{"formula": "rhombohedral tungsten disulphide", "case": "at a pressure of 0.5 GPa", "xc": "rev-vdW-DF2", "remark": "without LO-TO splitting", "ω_max(Γ) [cm-1]": 426, "measured": "WS2 (P63/mmc) at ambient pressure: highest zone-centre phonon = 438.3 cm⁻¹ (powder, 300 K, infrared reflectance)"}
{"formula": "PbSnSeTe", "sg": "No. 11", "xc": "DFT-HSE06", "highest Gamma-point phonon wavenumber of the calculated cell [cm-1]": 122.9}
{"formula": "Mg₂ZnO₃", "sg": "No. 71", "xc": "DFT-HSE06", "calculated VBM–CBM gap [eV]": 4.72}
{"formula": "Lu₂ScInO", "sg": "No. 123", "xc": "MACE-MPA-0 (machine-learned potential)", "incompressibility [GPa]": 84}
{"formula": "CsYSSe", "sg": "R3m", "xc": "DFT-r2SCAN", "V/N [Å³/atom]": 30.9}
{"formula": "In₃Al₂NAs₄", "sg": "No. 160", "xc": "PET-OMAD-S (machine-learned potential)", "E_f [eV atom⁻¹]": -0.20}
{"formula": "CsKNaLiTe₂", "sg": "No. 25", "xc": "PET-OMAD-S+D3(BJ) (machine-learned potential)", "V/N [Å³/atom]": 32.2}
{"formula": "Zr3V2Zn", "sg": "P4/mmm", "xc": "DFT-r2SCAN", "remark": "not the ground state; doubtful", "density [g/cc]": 6.683, "mean nearest-neighbour (NN) spacing [angstrom]": 2.861, "a-axis length [angstrom]": 3.304, "c-axis length [angstrom]": 10.04, "mean bond length between the V site and its 12 nearest neighbours [angstrom]": 2.998}
{"formula": "PbLaKSeTe2", "sg": "Cmcm", "xc": "MACE-MPA-0 (machine-learned potential)", "V/N [Å³/atom]": 38.2}
{"formula": "AlB2-type HfB2", "sg": "P6/mmm", "case": "+3% uniaxial strain along [11-20], other dimensions held", "xc": "DFT-HSE06", "lowest q = 0 optical phonon frequency ν_opt (minus sign if imaginary) [cm-1]": 427.9}
{"formula": "Cu₂SnSiP₄", "sg": "No. 82", "xc": "MACE-MPA-0 (machine-learned potential)", "lowest q = 0 optical phonon frequency ν_opt (minus sign if imaginary) [cm-1]": 80.74}
{"formula": "2H-SnS2", "sg": "P-3m1", "case": "+2.4% uniaxial strain along [11-20], other dimensions held", "xc": "r2SCAN+D3(BJ)", "mean nearest-neighbour (NN) spacing [angstrom]": 2.562, "shortest bond length from S to its first coordination sphere [angstrom]": 2.562, "distance from sulfur to the furthest atom in its first coordination sphere [angstrom]": 2.592}
{"formula": "TaNbAl", "sg": "No. 107", "xc": "DFT-PBEsol", "V/N [Å³/atom]": 17.0}
{"formula": "MgYZn2Pb", "sg": "I-4m2", "xc": "DFT-r2SCAN", "remark": "without LO-TO splitting", "ω_max(Γ) [cm-1]": 260}
{"formula": "CdSiN₂", "sg": "No. 122", "xc": "DFT-r2SCAN", "V/N [Å³/atom]": 11.8}
{"formula": "NbVB8", "sg": "C2/m", "xc": "DFT-PBEsol", "remark": "doubtful: it relaxed to a cell whose proportions differ from the given one's by over 8%", "N(E) within ~0.4 eV of EF [states/eV per atom]": 0.300, "shear modulus (VRH average) [GPa]": 209.7, "polycrystalline Young's modulus (Hill) [GPa]": 495.1, "highest Gamma-point phonon wavenumber of the calculated cell [cm-1]": 890.2, "energy of mixing ΔE_mix (reference states: VB₄ and NbB₄, both in space group Immm) [meV atom⁻¹]": 29.62, "Voigt-Reuss-Hill Poisson ratio ν_VRH": 0.181}
{"formula": "Zr₃MoCu₂", "sg": "No. 123", "xc": "DFT-HSE06", "calculated VBM–CBM gap [eV]": 0.00}
{"formula": "Cu₂MgGeTe₄", "sg": "No. 82", "xc": "DFT-HSE06", "V/N [Å³/atom]": 28.7}
{"formula": "TaNbCo₆Al₄", "sg": "No. 139", "case": "-2.25% (001) biaxial strain, out-of-plane dimension fixed", "xc": "HSEsol", "calculated VBM–CBM gap [eV]": 0.00}
{"formula": "LaYCuGe", "sg": "Amm2", "xc": "DFT-r2SCAN", "E_f [eV atom⁻¹]": -0.60}
{"formula": "Cu2ZrSe3", "sg": "C2/m", "xc": "DFT-HSE06", "calculated VBM–CBM gap [eV]": 1.22}
{"formula": "Pd7Cd", "sg": "Fm-3m", "case": "-2.4% uniaxial strain along [110]", "xc": "DFT-r2SCAN", "remark": "without LO-TO splitting", "ω_max(Γ) [cm-1]": 229}
{"formula": "In₃Al₃P₂Sb₄", "sg": "No. 156", "xc": "DFT-r2SCAN", "remark": "without LO-TO splitting", "ω_max(Γ) [cm-1]": 416}
{"formula": "CrNi", "sg": "No. 123", "xc": "DFT-HSE06", "V/N [Å³/atom]": 10.7}